formula & space group & system & expt. & method & remark & result \\
\hline
LaY$_5$Nb$_2$O$_{14}$ & C2/m, monoclinic & - & - & r2SCAN meta-GGA & doubtful: the cell and its end members may not have kept one structure & energy of mixing from La3NbO7 and Y3NbO7 in the Cmcm structure -17.86 meV/atom \\
TaRu$_2$Al (110) surface & P4/mmm, tetragonal & 6.5 Å thick film & - & DFT (PBE) & doubtful: it includes the strain energy of another functional's geometry & surface energy 2.40 J/m2 \\
LuAlGa$_2$O$_6$ & Cm, monoclinic & - & - & DFT (PBEsol) & doubtful & hole mass (harmonic mean over directions) 0.878 m_e \\
hexagonal NiTe (11$\bar{2}$0) surface & - & 7.9 Å thick film & - & DFT (PBEsol) & - & mean distance to the nearest neighbour 2.507 Å; distance between the film's outermost nuclei 6.044 Å; shortest distance between two atoms 2.471 Å \\
WMo$_3$ (0001) surface & R$\bar{3}$m, rhombohedral & 4.6 Å thick film & - & DFT-LDA & - & work function 3.76 eV \\
KCl & - & (110) film, about 11 Å thick, with Na for the outermost K & - & revPBE & - & calculated smallest direct gap 4.181 eV \\
NbWS$_2$Se$_2$ & Cm, monoclinic & 2D sheet, thickness 1 layer & - & DFT-LDA & - & work function 5.88 eV \\
La$_2$InGaO$_6$ & R$\bar{3}$, rhombohedral & - & - & LDA (VWN) & - & calculated band gap 3.28 eV \\
WSiC$_2$ & P3m1, trigonal & neutral antisite C on the W sublattice (C$_{\mathrm{W}}$) (site 2 of 2), biaxially strained by -0.5% in the (0001) plane (ordered-cell indices), supercell of 32 atoms, chemical potentials of the pure elements & - & MACE-MPA-0 (machine-learned potential) & - & formation energy 3.33 eV \\
Rh$_3$Te$_4$ (001) surface & C2/m, monoclinic & 11.9 Å thick film & - & DFT (PBE) & - & surface energy 0.93 J/m2 \\
La3FeO6 & R3 & - & - & DFT (PBEsol) & - & bulk modulus 111 GPa \\
SnSiGe$_2$ & R3m, rhombohedral & neutral F in an interstitial position (F$_{\mathrm{i}}$), 32-atom simulation cell, with respect to the elemental phases & - & SevenNet-l3i5 (machine-learned potential) & - & formation energy -2.08 eV \\
hcp Y & - & Zr on a lattice site (Zr$_{\mathrm{Y}}$), 1/36 substitution & - & DFT (PBEsol) & - & substitution energy 0.40 eV \\
Ga$_3$AlAs$_4$ (010) surface & Cm, monoclinic & 6.1 Å thick film & Ga0.75Al0.25As (alloy, F-43m): band gap = 1.81 eV (film, 300 K, direct, reflectivity) & AM05 & - & calculated smallest direct gap 0.603 eV \\
MnFePtGa (110) surface & F$\bar{4}$3m, cubic & 4.2 Å thick film & - & DFT (PBE) & - & surface energy 1.53 J/m2 \\
HP3-SiS$_2$ (110) surface & - & 8.0 Å thick film & - & PBEsol+D3(BJ) & doubtful: it includes the strain energy of another functional's geometry & surface energy 0.84 J/m2 \\
HfNb$_3$C$_2$N$_2$ & P$\bar{6}$m2, hexagonal & - & - & DFT (PBE) & - & density of states within about 0.4 eV of the Fermi level 0.369 states/eV per atom \\
SnCuO$_2$ & P4mm, tetragonal & 2D sheet, thickness 1 layer & - & PBE+D3(BJ) & doubtful & density of states within about 0.2 eV of the Fermi level 0.259 states/eV per atom \\
SnGeBi$_2$Sb$_2$Te$_8$ & C2/m, monoclinic & - & - & r2SCAN meta-GGA & - & mean distance from Ge to its 6 nearest neighbours 3.012 Å; mean distance from Sn to its 6 nearest neighbours 3.064 Å \\
cubic perovskite SrTiO$_3$ & - & neutral missing O atom (V$_{\mathrm{O}}$), 40-atom simulation cell, with respect to the elemental phases & - & DFT (PBE) & - & formation energy 5.17 eV \\
2H-NbSe$_2$ & - & 2D sheet, thickness 1 layer & - & PET-OMat-S (machine-learned potential) & doubtful: it includes the strain energy of another functional's geometry & formation energy -0.84 eV/atom \\
C40 TaSi$_2$ (0001) surface & P6$_2$22, hexagonal & 10.9 Å thick film & - & DFT (PBE) & doubtful: it includes the strain energy of another functional's geometry & surface energy 2.40 J/m2 \\
A15 Nb3Sn & Pm-3n & - & NbSn0.3333 (alloy, Pm-3n): formation enthalpy = -0.1678 eV/atom (298 K, Knudsen effusion mass spectrometry at high temperature) & PET-OMat-S (machine-learned potential) & - & formation energy -0.18 eV/atom \\
C54 TiSi$_2$ (100) surface & Fddd, orthorhombic & 4.8 Å thick film & - & DFT (PBEsol) & - & mean distance to the nearest neighbour 2.452 Å; distance between the film's outermost nuclei 3.459 Å; shortest distance between two atoms 2.431 Å \\